Calculated properties

Task: estimate the r²SCAN result for LaRuBN (P4/nmm).
Answer: lattice parameter along the a axis 3.775 Å, unit-cell parameter c 7.861 Å, density 7.849 g/cc and mean nearest-neighbour (NN) spacing 1.939 Å

Task: estimate the r²SCAN result for In2AlP2As (I-4m2).
Answer: lattice parameter along the a axis 4.113 Å, unit-cell parameter c 17.48 Å, density 4.420 g/cc, mean nearest-neighbour (NN) spacing 2.490 Å, shortest Al–neighbor distance in the first coordination shell 2.409 Å and longest Al–X distance (X = first-shell neighbor) 2.409 Å

Task: estimate the GGA-PBEsol result for ZnSrBa2 (P4mm, No. 99).
Answer: lattice parameter along the a axis 4.027 Å, unit-cell parameter c 10.50 Å, density 4.170 g/cc and mean nearest-neighbour (NN) spacing 3.537 Å

Q: What does GGA-PBEsol give for Nb2Se3 (P2_1/m, No. 11) (remark: doubtful)?
A: The lattice parameter along the a axis is 6.522 Å.
When it is measured, a = 6.503, b = 3.434, c = 9.215 Å (diffraction, on the paper's own axes).

Task: estimate the r²SCAN result for Bi2CaBaO4I2 (Amm2, No. 38) (+1% biaxial strain in the (001) plane).
Answer: lattice parameter along the a axis 5.830 Å, cell length b 5.945 Å, unit-cell parameter c 13.78 Å, density 6.348 g/cc, mean nearest-neighbour (NN) spacing 2.553 Å and shortest Bi–neighbor distance in the first coordination shell 2.213 Å

Task: estimate the HSE result for Pb2Cs2I2Cl3Br (Amm2, No. 38).
Answer: lattice parameter along the a axis 6.429 Å, cell length b 11.44 Å, unit-cell parameter c 11.13 Å, density 4.544 g/cc, mean nearest-neighbour (NN) spacing 3.143 Å and shortest Br–neighbor distance in the first coordination shell 3.031 Å

Task: estimate the rVV10 result for ICl (Cm, No. 8).
Answer: lattice parameter along the a axis 8.792 Å, cell length b 7.003 Å, unit-cell parameter c 6.221 Å, density 3.653 g/cc, mean nearest-neighbour (NN) spacing 2.546 Å and average distance from I to the nearest atom 2.546 Å
As measured, ICl (β, P21/c) has a density of 3.66 g/cm³ (273 K).

Task: estimate the r2SCAN+D3(BJ) result for Hf3S2Se3Te (Cm, No. 8).
Answer: lattice parameter along the a axis 18.93 Å, cell length b 3.650 Å, unit-cell parameter c 6.920 Å, density 7.041 g/cc, mean nearest-neighbour (NN) spacing 2.623 Å and β angle of the conventional unit cell 108.0 °

Task: estimate the r²SCAN result for CsAcF4 (P4/mmm) (+1% uniaxial strain along [001]).
Answer: lattice parameter along the a axis 4.245 Å, unit-cell parameter c 7.068 Å, density 5.683 g/cc, mean nearest-neighbour (NN) spacing 2.613 Å, shortest F–neighbor distance in the first coordination shell 2.530 Å and longest F–X distance (X = first-shell neighbor) 3.026 Å

Q: What does r²SCAN give for AlAuNiZr (P-6m2, No. 187)?
A: The lattice parameter along the a axis is 4.254 Å, the unit-cell parameter c is 8.388 Å, the density is 9.445 g/cc and the mean nearest-neighbour (NN) spacing is 2.606 Å.

Task: estimate the HSE result for Li2HgSnSeTe3 (Cm) (+2.4% uniaxial strain along [010]).
Answer: lattice parameter along the a axis 8.793 Å, cell length b 9.171 Å, unit-cell parameter c 7.576 Å, density 5.274 g/cc, mean nearest-neighbour (NN) spacing 2.648 Å and shortest Se–neighbor distance in the first coordination shell 2.537 Å

Task: estimate the r²SCAN result for InGa2Ge (R-3m) (remark: doubtful: the k-mesh, or the interpolation on it, may be too coarse).
Answer: lattice parameter along the a axis 3.081 Å and unit-cell parameter c 30.03 Å

Q: What does r²SCAN give for PbTi2Zr2Sb (I4mm, No. 107)?
A: The lattice parameter along the a axis is 4.008 Å, the unit-cell parameter c is 15.77 Å, the density is 7.963 g/cc and the mean nearest-neighbour (NN) spacing is 2.881 Å.

Q: What does r²SCAN give for Ti2ZrLuP2 (I4mm, No. 107) (+1.5% biaxial strain in the (001) plane)?
A: The lattice parameter along the a axis is 3.802 Å, the unit-cell parameter c is 14.48 Å, the density is 6.724 g/cc, the mean nearest-neighbour (NN) spacing is 2.686 Å, the shortest Ti–neighbor distance in the first coordination shell is 2.627 Å and the longest Ti–X distance (X = first-shell neighbor) is 2.688 Å.

Q: What does GGA-PBEsol give for BiInK2IBr5 (P1, No. 1)?
A: The lattice parameter along the a axis is 7.880 Å, the cell length b is 8.057 Å, the unit-cell parameter c is 8.266 Å, the density is 3.974 g/cc and the mean nearest-neighbour (NN) spacing is 2.988 Å.

Task: estimate the r²SCAN result for CuYBaSe3 (Cmcm, No. 63) (-1% biaxial strain in the (001) plane).
Answer: lattice parameter along the a axis 4.127 Å, cell length b 13.88 Å, unit-cell parameter c 10.70 Å, density 5.704 g/cc, mean nearest-neighbour (NN) spacing 2.654 Å and shortest Se–neighbor distance in the first coordination shell 2.454 Å

Task: estimate the r²SCAN result for BiLaO4 (C2/c, No. 15).
Answer: lattice parameter along the a axis 7.430 Å, cell length b 11.57 Å, unit-cell parameter c 5.333 Å, density 7.670 g/cc, mean nearest-neighbour (NN) spacing 2.121 Å and β angle of the conventional unit cell 128.9 °

Q: What does HSE give for Ag2Zn2AlGaTe6 (P1) (at 6 GPa)?
A: The lattice parameter along the a axis is 7.368 Å, the cell length b is 7.383 Å, the unit-cell parameter c is 7.423 Å, the density is 6.125 g/cc, the mean nearest-neighbour (NN) spacing is 2.569 Å and the shortest Al–neighbor distance in the first coordination shell is 2.512 Å.

Task: estimate the r2SCAN+rVV10 result for WOBr3 (C2/m, No. 12) (+1% uniaxial strain along [100]).
Answer: lattice parameter along the a axis 13.21 Å, cell length b 3.758 Å, unit-cell parameter c 11.33 Å, density 5.853 g/cc, mean nearest-neighbour (NN) spacing 2.245 Å and shortest Br–neighbor distance in the first coordination shell 2.418 Å
In experiments on unstrained WOBr3 (phase not stated), the density is 5.87 g/cm³.

Task: estimate the GGA-PBEsol result for SnZnMg (P6_3mc, No. 186).
Answer: lattice parameter along the a axis 4.476 Å, unit-cell parameter c 7.213 Å, density 5.529 g/cc and mean nearest-neighbour (NN) spacing 2.750 Å

Q: What does r²SCAN give for CaSiF6 (R-3, No. 148)?
A: The lattice parameter along the a axis is 5.219 Å, the unit-cell parameter c is 13.74 Å, the density is 2.800 g/cc and the mean nearest-neighbour (NN) spacing is 1.763 Å.
As measured, CaSiF6 (R-3) has a = 5.35, c = 13.583 Å (laboratory powder X-ray diffraction). As measured, CaSiF6 (phase not stated) has a density of 2.66 g/cm³ (291 K).

Q: What does HSE give for open-framework Si (Si24) (+0.8% uniaxial strain along [010])?
A: The lattice parameter along the a axis is 3.824 Å, the cell length b is 10.78 Å, the unit-cell parameter c is 12.66 Å, the density is 2.145 g/cc, the mean nearest-neighbour (NN) spacing is 2.349 Å and the shortest Si–neighbor distance in the first coordination shell is 2.347 Å.
Experimentally, Si (Cmcm) has a = 3.818, b = 10.692, c = 12.637 Å (powder X-ray diffraction, on the paper's own axes). Experimentally, unstrained Si (Si24, Cmcm) has a density of 2.163 g/cm³.

Task: estimate the r²SCAN result for CdMg3SSeTe2 (Cm, No. 8) (at 1 GPa).
Answer: lattice parameter along the a axis 8.692 Å, cell length b 8.682 Å, unit-cell parameter c 7.473 Å, density 3.991 g/cc, mean nearest-neighbour (NN) spacing 2.567 Å and shortest Mg–neighbor distance in the first coordination shell 2.462 Å

Q: What does r²SCAN give for SnCdCl6 (R-3, No. 148)?
A: The lattice parameter along the a axis is 6.326 Å, the unit-cell parameter c is 17.38 Å, the density is 3.671 g/cc and the mean nearest-neighbour (NN) spacing is 2.483 Å.